formula	space group	system	functional	remark	ionization potential [eV]	experiment
(110)-oriented Sc₂InN₃ surface	I4/mmm, tetragonal	6.7 Å thick	LDA	-	4.36	-
rhombohedral antimony selenide	-	sheet, 1-layer	r2SCAN+rVV10	-	5.58	Sb2Se3 (orthorhombic, Pbnm setting, Pnma): ionisation energy = 5.13 eV ((100) face, XPS valence band edge and secondary electron cut-off)
Janus PtSSe	P3m1, trigonal	sheet, 2L	LDA	doubtful	4.88	-
(001)-oriented orthorhombic yttrium chromite surface	-	7.8 Å thick	GGA-PBEsol	not the ground state	3.85	-
NaGaTe2	I4/mcm	(101) surface, 15.5 Å film	HSE06@PBE	-	5.25	-
TiO2-II	Pbcn	(010) surface, 11.2 Å film	GGA-PBE	-	7.09	TiO2 (phase not stated): ionisation energy = 7.3 eV
(001)-oriented hafnium diselenide surface	P2₁/c, monoclinic	9.9 Å thick	HSE06@PBE	-	5.72	-
(0001)-oriented ScInO₃ surface	R3̄, rhombohedral	18.9 Å thick	LDA	-	6.53	-
silica	-	(001) film, ≈9 Å thick, O → S substitution at the outermost O sites	GGA-PBEsol	-	7.07	-
(110)-oriented ScInN₂ surface	P4/mmm, tetragonal	4.6 Å thick	GGA-PBE	-	3.76	-
(100)-oriented SnCd₂Te₃ surface	I4/mmm, tetragonal	8.8 Å thick	LDA	-	5.00	-
In2GaAs3	Imm2	(100) surface, 8.4 Å film	HSE	-	5.30	-
(111)-oriented cubic silver oxide surface	Pn3̄m, cubic	5.6 Å thick	LDA	-	5.90	-
(112̄0)-oriented wurtzite cadmium oxide surface	-	5.5 Å thick	r²SCAN	-	5.87	-
BiScSb₂Se₂Te₄	-	sheet	GGA-PBEsol	doubtful	5.54	-
(110)-oriented chalcopyrite silver gallium telluride surface	-	8.9 Å thick	LDA	-	5.38	-